{"compound": "trigonal NbPt3S6Se2", "space_group": "P3m1, no. 156", "method": "HSE06+D3(BJ)", "volume [Å³/atom]": 18.3}
{"compound": "1T-S2Ti", "method": "GFN1-xTB (tight binding)", "remark": "doubtful: it relaxed to a cell whose proportions differ from the given one's by over 8%", "volume [Å³/atom]": 17.3, "observed": "volume 18.96 Å³/atom (diffraction)"}
{"compound": "rhombohedral Al2N5Sc2Y", "space_group": "R3m, no. 160", "system": "(0001) plane strained biaxially by +3%", "method": "PET-OMat-S+D3(BJ) (machine-learned potential)", "volume [Å³/atom]": 11.1}
{"compound": "tetragonal CaCl4Pb", "space_group": "P4/mmm, no. 123", "method": "GGA-PBEsol", "volume [Å³/atom]": 25.9}
{"compound": "monoclinic N4O2Ti3Zr", "space_group": "Cm, no. 8", "method": "HSE", "volume [Å³/atom]": 11.5}
{"compound": "monoclinic Fe2I6Pb", "space_group": "C2/m, no. 12", "method": "r²SCAN+rVV10", "volume [Å³/atom]": 35.7}
{"compound": "tetragonal AsGaNi5", "space_group": "P4/mmm, no. 123", "method": "LAK", "volume [Å³/atom]": 12.5}
{"compound": "orthorhombic H2IRbS", "space_group": "Pmma, no. 51", "method": "r²SCAN+SOC", "volume [Å³/atom]": 33.3}
{"compound": "rhombohedral Pb3Se3SnTe", "space_group": "R3m, no. 160", "system": "(0001) plane strained biaxially by -1%", "method": "r²SCAN+rVV10", "volume [Å³/atom]": 29.4}
{"compound": "CdGeAsSb", "space_group": "Cc", "system": "+1% biaxial strain in the (100) plane", "method": "PET-OMat-S (machine-learned potential)", "volume [Å³/atom]": 29.9}
{"compound": "monoclinic HfN2NbTi2", "space_group": "Pm, no. 6", "method": "HSE", "volume [Å³/atom]": 13.2}
{"compound": "tetragonal Al2GaZn2", "space_group": "I4/mmm, no. 139", "method": "r²SCAN+SOC", "volume [Å³/atom]": 17.6}